skippenite (Bi2Se2Te) (R-3m), sheet, 3 layers | RPBE+D3 | electron affinity: 4.82 eV
lithium tetraselenophosphate (#121) | PET-OMAD-S+D3(BJ) (machine-learned potential) (remark: without LO-TO splitting) | highest zone-center phonon: 435 cm-1
(001)-oriented Cu3Ni2 surface (#12), slab thickness = 10.6 Å | PBEsol | mean distance to the nearest neighbour: 2.416 Å | distance between the film's outermost nuclei: 9.320 Å | shortest distance between two atoms: 2.387 Å
(10-10)-oriented wurtzite gallium nitride surface (#186), slab thickness = 5.5 Å | PBEsol+D3 | electron affinity: 4.22 eV [measured: electron affinity 4.06 eV ((10-10) face, scanning tunnelling spectroscopy in vacuum)]
ordered CoCuIn1.5Al1.5 (#6) | PET-OMat-S (machine-learned potential) | volume: 16.5 Å³/atom
ordered PbS0.75Te0.25 (#12) | MACE-MPA-0 (machine-learned potential) | formation energy: -0.49 eV/atom
AuMn3La2Si4 (#21), Zn dopant on a Mn site (site 3 of 3), substitution level 1/9 | r²SCAN (remark: doubtful: it includes the strain energy of another functional's geometry) | substitution energy: -0.01 eV
Mn3MgLi2O8 (#166), vanadium dopant on a Mn site, substitution level 1/6 | HSE06 | computed gap between filled and empty levels: 2.094 eV | net spin moment of the cell: 16 μB | largest spin moment on one atom: 2.713 μB
(100)-oriented CoMnCaP2 surface (#119), slab thickness = 7.6 Å | PW91 (remark: doubtful) | work function: 4.14 eV
cubic aluminum arsenide, S dopant on an As site, substitution level 1/16 | r²SCAN+D3(BJ) (remark: doubtful) | net spin moment of the cell: 0.001 μB | largest spin moment on one atom: 0.000 μB
wilkmanite (trinickel tetraselenide) (#12), (001) surface, slab thickness = 5.3 Å | r²SCAN | surface energy: 0.71 J/m2
ordered Hf0.5Ti0.5O2 (#14) | MACE-MPA-0 (machine-learned potential) | formation energy: -3.42 eV/atom [measured: HfTiO4 (orthorhombic alpha-PbO2 type, disordered, Pbcn): formation enthalpy -2034 kJ/mol (powder, 298 K, oxide-melt solution calorimetry with tabulated oxide enthalpies)]
SnGe (P-6m2), (0001) surface, 7.2 Å film, hydrogen-capped | PBE | distance between the film's outermost nuclei other than H: 4.223 Å | shortest distance between two atoms other than H: 2.503 Å
ordered Si0.75Ge0.25O2 (#5) | r²SCAN | density: 2.752 g/cm³ | mean distance to the nearest neighbour: 1.625 Å | lattice constant a: 7.052 Å | lattice constant b: 7.044 Å | lattice constant c: 6.921 Å | β of the conventional cell: 90.22 °
disilicon dinitride oxide, film, in (010) orientation,, thickness of about 8 Å, with substitution of the outermost N by Sb | r²SCAN+D3(BJ) | ionization potential: 4.40 eV
Ga2B2Sb3P (#42) | PBE | volume: 21.5 Å³/atom